First-principles data

CuGa2Te4 in Fmm2 / HISS / computed band gap: 0.00 eV
ordered Sc2Zn0.5Cd0.5Ga in P4/mmm / r2SCAN-L / electronic DOS in a window of about ±0.2 eV centered on the Fermi energy: 0.698 states/eV per atom
InGaPSb in P2221, +1% biaxial strain in the (001) plane / GGA-PBEsol / average volume per atom: 27.1 Å³/atom
Mg7CuO8 in R-3m / mBEEF / net magnetization: 0.06 μ_B/atom
MnFeCo4Ga2 in P4/mmm / MACE-MPA-0 (machine-learned potential) (remark: without LO-TO splitting) / ω_max(Γ): 274 cm-1
La2CF2 in R-3m / vdW-DF-cx / computed min. direct gap: 0.743 eV
In2Ga5 in R-3m / PET-OMAD-S (machine-learned potential) / heat of formation: 0.06 eV per atom
Mg2Cr2O7 in C2/m, collinear up-up-down state / HSE06 hybrid DFT / maximum atom-resolved spin moment: 1.099 Bohr magnetons / E − E(FM start): -88.38 meV per Cr atom
V3Mn4Si in R-3m / MVS (remark: doubtful) / net magnetization: 0.48 μ_B/atom
AgSbSe in Pnma, uniaxial strain ε = -0.8% along [001] / PET-OMat-S (machine-learned potential) / average volume per atom: 30.1 Å³/atom
Pb4HgS3Se2 in I4mm / PET-OMat-S (machine-learned potential) / average volume per atom: 27.3 Å³/atom
PbCrS2 in P4/nmm / DFT-LDA / computed band gap: 0.00 eV
MgZn5Se6 in P3m1 / GGA-PBEsol / m_h* (harmonic average over directions): 0.288 m_0 / polycrystalline shear modulus in the Voigt-Reuss-Hill approximation: 25.09 GPa / VRH Young's modulus: 66.30 GPa / elastic tensor component C11: 98.75 GPa / elastic tensor component C12: 47.62 GPa
Ti3MoRu3Co in P4mm, biaxially strained by +2% in the (100) plane / r2SCAN meta-GGA / electronic DOS in a window of about ±0.2 eV centered on the Fermi energy: 0.447 states/eV per atom / spin polarization near E_F: 2.91 % / maximum atom-resolved spin moment: 1.699 Bohr magnetons
Pd3Ni4 in Immm / MVS / electronic DOS in a window of about ±0.2 eV centered on the Fermi energy: 1.542 states/eV per atom / spin polarization near E_F: -85.66 % / maximum atom-resolved spin moment: 0.868 Bohr magnetons
ZrTe in P-6m2, -1.5% uniaxial strain along [1-100] / r2SCAN meta-GGA / a-axis length: 3.769 Å / c lattice constant: 3.884 Å / density: 7.533 g/cc / average nearest-neighbor distance ⟨d_NN⟩: 2.918 Å / minimum first-shell distance around Te: 2.918 Å / d_max from Te to its first coordination shell: 2.927 Å [expt.: unstrained ZrTe (P-6m2): a = 3.763, c = 3.862 Å (diffraction)]
PbCd4Te5 in R3m / PET-OMat-S (machine-learned potential) / heat of formation: -0.41 eV per atom
TiZr2C2 in Immm, +3% biaxial strain in the (001) plane / r2SCAN+SOC / electronic DOS in a window of about ±0.2 eV centered on the Fermi energy: 0.517 states/eV per atom
IrPt3Cu2Al3 in Pmm2 / MACE-MPA-0 (machine-learned potential) / average volume per atom: 16.7 Å³/atom
Ni2PdIn4 in R-3m / SevenNet-0 (machine-learned potential) / elastic tensor component C44: 32.53 GPa / Poisson's ratio (Voigt–Reuss–Hill average): 0.386 / longitudinal sound velocity v_l (polycrystalline): 3.845 km s⁻¹ / transverse wave speed c_T in a polycrystalline solid: 1.655 km s⁻¹ / Debye temperature from elastic constants: 206.9 K
FeCoNi3 in Imm2 / GGA-PBEsol / heat of formation: -0.03 eV per atom
La4RhAg2In in R-3m, +3% biaxial strain in the (0001) plane / OFR2 / electronic DOS in a window of about ±0.2 eV centered on the Fermi energy: 0.851 states/eV per atom
Mn4FeCoAl6 in Amm2 / PET-OMat-S (machine-learned potential) / heat of formation: -0.32 eV per atom
Sc2InP in R-3m / TPSS / electronic DOS in a window of about ±0.2 eV centered on the Fermi energy: 0.530 states/eV per atom / average band velocity magnitude at E_F: 4.530 10⁵ m/s